SbTaAs2Cl2 (P3m1), at 4 GPa by r²SCAN -> density of states within about 0.2 eV of the Fermi energy 0.728 states/eV per atom
SnZnS2 (P4mm) by LDA -> density of states within about 0.2 eV of the Fermi energy 0.196 states/eV per atom, mean magnitude of the group velocity on the Fermi surface 4.297 10⁵ m/s
SnSi4Ge5 (R3m), -1.5% (0001) biaxial strain by PBE -> density of states within about 0.2 eV of the Fermi energy 0.076 states/eV per atom
BaSrIn6 (Fm-3m), lattice parameters set to BaSrPb6 values by PBE (remark: doubtful) -> density of states within about 0.2 eV of the Fermi energy 0.652 states/eV per atom
ZrTaSnSe6 (P3m1), +1% uniaxial strain along [11-20] by r2SCAN+D3(BJ) -> density of states within about 0.2 eV of the Fermi energy 0.293 states/eV per atom, ΔE vs. the undeformed cell 0.833 meV atom⁻¹, uniaxial stress (tension positive) 1.095 GPa
ZrTi3Si3Ge (Pm) by PBEsol -> density of states within about 0.2 eV of the Fermi energy 0.362 states/eV per atom
Mg3B5C (Amm2), -2.4% (010) biaxial strain by PBE -> density of states within about 0.2 eV of the Fermi energy 0.144 states/eV per atom, ΔE vs. the undeformed cell 14.72 meV atom⁻¹, average in-plane stress (tensile positive) -10.85 GPa
VWN2 (Imm2), +2% biaxial strain in the (010) plane, other dimensions held by PBEsol -> density of states within about 0.2 eV of the Fermi energy 0.536 states/eV per atom, mean magnitude of the group velocity on the Fermi surface 3.683 10⁵ m/s, ΔE vs. the undeformed cell 19.39 meV atom⁻¹, average in-plane stress (tensile positive) 16.18 GPa
TiCoNiAl (P4mm) by PBE -> density of states within about 0.2 eV of the Fermi energy 0.786 states/eV per atom, mean magnitude of the group velocity on the Fermi surface 2.692 10⁵ m/s, spin polarization around the Fermi energy 9.59 %, highest spin magnetic moment among all atomic sites 0.739 μB, unscreened plasma energy averaged over polarisation directions 3.896 eV, intraband plasma frequency ωp (E ∥ ab) 3.995 eV
PtNiSi2 (Pmn2_1), -1.6% (100) biaxial strain by PBE -> density of states within about 0.2 eV of the Fermi energy 0.274 states/eV per atom, ΔE vs. the undeformed cell 4.195 meV atom⁻¹, average in-plane stress (tensile positive) -3.117 GPa
W4MoC5 (Cm), -3% uniaxial deformation along [010], cell otherwise fixed by LDA -> density of states within about 0.2 eV of the Fermi energy 0.159 states/eV per atom
Ti2MoPtSi4 (Pm) by r²SCAN -> density of states within about 0.2 eV of the Fermi energy 0.563 states/eV per atom
MoNiP2 (P-3m1), lattice parameters set to CrNiP2 values by PBEsol -> density of states within about 0.2 eV of the Fermi energy 0.252 states/eV per atom
ZrCuInBi (P4/nmm), +1% (001) biaxial strain by PBE -> density of states within about 0.2 eV of the Fermi energy 0.464 states/eV per atom, ΔE vs. the undeformed cell 1.560 meV atom⁻¹
PtPd2NiSi4 (Pm) by PBE -> density of states within about 0.2 eV of the Fermi energy 0.277 states/eV per atom
NbWTe4, sheet, uniaxial strain εyy = +0.75%, y in-plane and ⊥ shortest lattice vector by PBEsol -> density of states within about 0.2 eV of the Fermi energy 0.681 states/eV per atom, ΔE vs. the undeformed cell 0.401 meV atom⁻¹, σ2D (uniaxial, tensile positive) 0.556 N/m
AlB2-type YB2 (P6/mmm) by PBEsol -> density of states within about 0.2 eV of the Fermi energy 0.330 states/eV per atom, mean magnitude of the group velocity on the Fermi surface 6.013 10⁵ m/s, polycrystalline shear modulus in the Voigt-Reuss-Hill approximation 161.6 GPa, polycrystalline Young's modulus (Hill) 369.8 GPa, elastic stiffness coefficient c11 384.4 GPa, elastic stiffness coefficient c12 46.71 GPa
ZrTe2 (P-3m1) by LDA (VWN) -> density of states within about 0.2 eV of the Fermi energy 0.345 states/eV per atom, mean magnitude of the group velocity on the Fermi surface 5.347 10⁵ m/s
WN (P6_3mc), initialized in the wurtzite phase by RPBE -> density of states within about 0.2 eV of the Fermi energy 0.671 states/eV per atom, mean magnitude of the group velocity on the Fermi surface 4.015 10⁵ m/s
Co4HfTaSi4 (Cmmm) by RPBE -> density of states within about 0.2 eV of the Fermi energy 0.507 states/eV per atom
Al2Cu (I4/mmm), +2% uniaxial strain parallel to [100] by PW91 -> density of states within about 0.2 eV of the Fermi energy 0.370 states/eV per atom
Tl2SbBi (P4/mmm) by LDA -> density of states within about 0.2 eV of the Fermi energy 0.467 states/eV per atom, polycrystalline shear modulus in the Voigt-Reuss-Hill approximation 15.16 GPa, polycrystalline Young's modulus (Hill) 41.21 GPa, Poisson's ratio (Hill) 0.359
L12 Ag3Au (Pm-3m) by r²SCAN -> density of states within about 0.2 eV of the Fermi energy 0.258 states/eV per atom
ZrP (Fm-3m) by PBE -> density of states within about 0.2 eV of the Fermi energy 0.459 states/eV per atom, mean magnitude of the group velocity on the Fermi surface 7.840 10⁵ m/s, polycrystalline shear modulus in the Voigt-Reuss-Hill approximation 80.65 GPa, polycrystalline Young's modulus (Hill) 203.0 GPa, elastic stiffness coefficient c11 346.2 GPa, elastic stiffness coefficient c12 36.91 GPa
L11 NiCu (R-3m), -3.6% biaxial strain in the (0001) plane, other dimensions held by r²SCAN -> density of states within about 0.2 eV of the Fermi energy 0.676 states/eV per atom, mean magnitude of the group velocity on the Fermi surface 4.307 10⁵ m/s, spin polarization around the Fermi energy -37.15 %
SnTiS2Se2 (P3m1), lattice parameters set to SnNbS2Se2 values by TPSS -> density of states within about 0.2 eV of the Fermi energy 0.472 states/eV per atom
Ni4GeSi3 (R3) by PW91 -> density of states within about 0.2 eV of the Fermi energy 0.337 states/eV per atom
YMnGa (P4/nmm) by PBEsol -> density of states within about 0.2 eV of the Fermi energy 0.911 states/eV per atom, spin polarization around the Fermi energy -43.99 %, polycrystalline shear modulus in the Voigt-Reuss-Hill approximation 36.52 GPa, polycrystalline Young's modulus (Hill) 95.93 GPa, elastic stiffness coefficient c11 130.4 GPa, elastic stiffness coefficient c12 60.25 GPa
Cd3SnSe4 (Cmmm) by vdW-DF-cx -> density of states within about 0.2 eV of the Fermi energy 0.144 states/eV per atom
HfB2 (P6/mmm), lattice parameters set to TiB2 values by PBE -> density of states within about 0.2 eV of the Fermi energy 0.093 states/eV per atom, polycrystalline shear modulus in the Voigt-Reuss-Hill approximation 351.6 GPa, polycrystalline Young's modulus (Hill) 832.6 GPa, elastic stiffness coefficient c11 884.2 GPa, elastic stiffness coefficient c12 151.5 GPa, elastic stiffness coefficient c13 284.5 GPa; vs lab value: unstrained HfB2 (P6/mmm): Young's modulus = 500 GPa (polycrystal); unstrained HfB2 (hexagonal, P6/mmm): shear modulus = 236 GPa (average shear modulus)
A15 Nb3Ge (Pm-3n) by PBEsol -> density of states within about 0.2 eV of the Fermi energy 1.366 states/eV per atom
WMo3 (C2/m), (010) plane strained biaxially by -1.5%, remaining dimensions unchanged by PBEsol -> density of states within about 0.2 eV of the Fermi energy 0.558 states/eV per atom, ΔE vs. the undeformed cell 15.78 meV atom⁻¹, average in-plane stress (tensile positive) -10.81 GPa